HSE06 gives RbTeO2F in P21/m a calculated band gap of 4.37 eV.
r2SCAN gives zinc germanium phosphide (ZnGeP2) in Pmc21 a density of 4.17 g/cm³, an energy above competing phases of 25 meV/atom and a cohesive energy of 3.30 eV/atom. In the lab, ZnGeP2 (chalcopyrite, I-42d) shows a density of 4.17 g/cm³.
r2SCAN+rVV10 predicts that KBaCu4As4 in Cmmm has a calculated band gap of 0.00 eV.
PBE predicts that Ta8Al in I4/mmm (wavelength: 633, thickness: 10) has a least plasma energy over polarisations of 3.61 eV, an energy of the lowest plasmon of 20.72 eV, a reflectance at 633 nm of 63 %, a plasmonic quality −ε1/ε2 at 633 nm of 0.38, a lightness L* of 81 and a redness a* of 1.
r2SCAN predicts that sodium lithium phosphide (Na2LiP) in P63/mmc has a density of 1.74 g/cm³, an energy above competing phases of -2 meV/atom and a cohesive energy of 2.36 eV/atom.
r2SCAN+rVV10 predicts that cesium silver oxide (CsAgO) in I4/mmm has a highest vibration at Γ, without the longitudinal shift of 504 cm⁻¹, a frequency of the strongest Raman line of 87 cm⁻¹, a scattering efficiency of the strongest Raman line above 50 cm⁻¹ of 287.9 10⁻⁹ per cm and steradian, a scattering efficiency of all the Raman lines above 50 cm⁻¹, longitudinal ones aside of 645.2 10⁻⁹ per cm and steradian and a share of the strongest Raman line in the spectrum's area of 45 %.
r2SCAN predicts that lanthanum copper oxysulfide (LaCuOS) in P4/nmm has an electronic permittivity of 6.70.
phonons alone in r2SCAN, at 300 K predicts that NiAs-type titanium monoantimonide has a mean free path of electrons at 300 K in r2SCAN of 5.2 nm.
r2SCAN with spin-orbit coupling predicts that PdSbPo in P213 has a mean spin splitting at the Fermi level in r2SCAN of 100 meV.
PBEsol predicts that SrSbH in P4/nmm (element: Sb) has a field gradient Vzz at Sb of -40.78 10²¹ V/m², an asymmetry η of the gradient at Sb of 0.00, a quadrupole coupling of ¹²¹Sb of 535.5 MHz and a frequency of ¹²¹Sb's highest NQR line of 160.6 MHz.
r2SCAN predicts that La4O5Se in P-3m1 has a bulk modulus of 110 GPa.
r2SCAN gives yttrium palladium silicide (Y3Pd20Si6) in Fm-3m a highest vibration at Γ, without the longitudinal shift of 374 cm⁻¹, a lowest optical vibration of 51 cm⁻¹ and a frequency of Y in step with its own copies of 133 cm⁻¹.
r2SCAN predicts that samarium oxysulfide (Sm2O2S) in P-3m1 has a volume of 17.8 Å³/atom. In experiments on it, the volume is 17.64 Å³/atom (diffraction).
r2SCAN with spin-orbit coupling gives lead tin telluride (PbSnTe2) in R-3m a band gap by r2SCAN with spin-orbit coupling of 0.02 eV.
r2SCAN gives lithium copper cadmium sulfide (LiCuCdS2) in P3m1 a calculated least direct gap of 0.49 eV.
PBE predicts that hafnium technetium phosphide (HfTcP) in Pnma has a volume of 15.5 Å³/atom.
r2SCAN gives Nb2V3Ga in R-3m a Fermi velocity of 2.32 10⁵ m/s.
HSE06 predicts that SrCa(O2)2 in P2/c has a magnetic moment of 0.00 μB/atom.
r2SCAN+rVV10 gives BeBrCl in Cmmm (remark: without LO-TO splitting) a highest zone-center phonon of 604 cm-1.
HSE06 gives calcium imide (CaNH) in R3m a calculated band gap of 3.11 eV.
r2SCAN+rVV10 gives Ca2P2Se6 in P21/c a formation energy of -1.06 eV/atom.
r2SCAN+rVV10 gives KI3Cl2 in C2 a formation energy of -0.85 eV/atom.
PBEsol gives LiHfRhPt intermetallic in F-43m a magnetic moment of 0.00 μB/atom.
HSE06 gives lithium niobium tungsten oxide (LiNbWO6) in R3 a calculated least direct gap of 4.37 eV.